{"compound": "HfZrS4", "space_group": "P3m1", "method": "PET-OMat-S+D3(BJ) (machine-learned potential)", "G_VRH [GPa]": 25.17, "E_VRH [GPa]": 62.46, "C11 [GPa]": 133.7, "C12 [GPa]": 32.33, "C13 [GPa]": 9.87, "C33 [GPa]": 45.61}
{"compound": "tantalum pentoxide", "space_group": "Pmm2", "system": "+3% biaxial strain parallel to (100)", "method": "DFT-PBE", "electron effective mass [m_e]": 0.59}
{"compound": "RuPt3Ni4Si8", "space_group": "Pm", "method": "DFT-PBEsol", "avg. NN distance at the Ru site (10 neighbors) [angstrom]": 2.586}
{"compound": "GaAlN2", "space_group": "P3m1", "system": "+2% axial strain along [0001] at fixed cross-section", "method": "MS2", "theoretical band gap [eV]": 2.52}
{"compound": "orthorhombic zinc silicon nitride", "space_group": "Pna21", "system": "-1% [001] uniaxial strain", "method": "DFT-PBEsol", "a-axis length [angstrom]": 5.255, "cell parameter along the b axis [angstrom]": 6.259, "lattice constant c [angstrom]": 4.982, "crystallographic density Dx [g cm⁻³]": 4.924, "average nearest-neighbour interatomic distance [angstrom]": 1.815, "shortest bond length from Zn to its first coordination sphere [angstrom]": 2.016, "expt.": "ZnSiN2 (Pna21): a = 5.246, b = 6.28, c = 5.022 Å (powder XRD, on the paper's own axes)"}
{"compound": "strontium titanate", "space_group": "R3m", "system": "+1.5% biaxial strain parallel to (11-20)", "method": "DFT (LDA)", "cell volume per atom [Å³/atom]": 11.8, "expt.": "unstrained SrTiO3 (Pm-3m): volume 11.91 Å³/atom (diffraction)"}
{"compound": "bismuth ferrite", "space_group": "R3c", "system": "-1% biaxial strain parallel to (0001)", "method": "DFT-PBE", "remark": "not the ground state; doubtful", "cell volume per atom [Å³/atom]": 12.3, "expt.": "unstrained BiFeO3 (R3c): volume 12.47 Å³/atom (295 K, diffraction)"}
{"compound": "SnGe", "space_group": "P63/mmc", "system": "at a pressure of 4 GPa", "method": "DFT-r2SCAN", "cell volume per atom [Å³/atom]": 22.6}